1. Pb₆BAs₅O₂₀ in P4̄, No. 81: r2SCAN volume 16 Å³ per atom
2. SnRb₂O₂ in P1̄, No. 2: r2SCAN+rVV10 volume 24 Å³ per atom; vs observed: SnRb2O2 (P212121): volume 24.10 Å³/atom (diffraction)
3. AlB2-type YB₂: r2SCAN volume 12 Å³ per atom; vs observed: volume 11.98 Å³/atom (diffraction)
4. Hf₅Sr₂₄SiO₃₆ in P3̄, No. 147: r2SCAN volume 15 Å³ per atom